Calculated properties

* BaGaTaO5 (C2/c), (110) surface, 10.7 Å film: DFT-HSE06 calculated energy gap 5.22 eV
* PtAuAgZn (P4mm), (110) surface, 6.1 Å film: DFT-r2SCAN surface formation energy 1.32 J/m²
* gold tin antimonide (AuSn₄Sb₅) (#69): DFT-r2SCAN a 6.053 angstrom, unit cell dimension b 6.072 angstrom, lattice parameter c 30.16 angstrom, theoretical density 7.675 g/cm3, average nearest-neighbor distance ⟨d_NN⟩ 2.941 angstrom, average bond length from Au to its 6 closest atoms 2.944 angstrom
* scandium indium gallium nitride (ScIn₂GaN₄) (#8): DFT-HSE06 calculated smallest valence-to-conduction band gap at the same k-point 2.639 eV
* mercury zinc telluride (HgZn₂Te₃) (#44), (010)-oriented surface, 6.6 Å film: DFT-HSE06 surface formation energy 0.28 J/m²
* rhodium germanide (Rh₂Ge), film, in (100) orientation,, about 11 Å thick, with Co for the outermost Rh: WC electronic density of states near the Fermi level (within about 0.2 eV) 0.930 states/eV per atom, spin polarization near the Fermi level -28.11 %, max. atomic spin moment m_s 1.538 μ_B
* InGa3N2As2 (P3m1), neutral In vacancy, 32-atom cell: DFT-PBEsol (remark: doubtful) total spin moment per cell 0.398 μ_B, max. atomic spin moment m_s 0.083 μ_B
* Cs2Sr2STe2 (C2/m): DFT-HSE06 enthalpy of formation -1.55 eV per atom
* TiO₂-II (#60): DFT-HSE06 calculated widest gap in the density of states around E_F 4.216 eV, calculated energy separation between the highest filled and lowest empty states 4.216 eV [measured: TiO2 (Pbcn): optical gap 3.18 eV (nanostructure, roughly, taken as an indirect gap, at an unstated temperature, by EELS and diffuse reflectance, on a nanocrystalline powder)]
* Fe₆Co intermetallic (#148), (112̄0)-oriented surface, 10.5 Å film: DFT-PBEsol average nearest-neighbor distance ⟨d_NN⟩ 2.380 angstrom, vertical distance between the film's topmost and bottommost nuclei 9.530 angstrom, minimum distance between any two atoms 2.309 angstrom
* platinum palladium nickel silicide (PtPdNi₂Si₂) (#99), Co replacing Ni, 1 in 8: DFT-PBEsol electronic density of states near the Fermi level (within about 0.4 eV) 0.201 states/eV per atom
* Ba2Au3Si (Pmm2), neutral Si vacancy, 24-atom cell: DFT-r2SCAN electronic density of states near the Fermi level (within about 0.4 eV) 0.499 states/eV per atom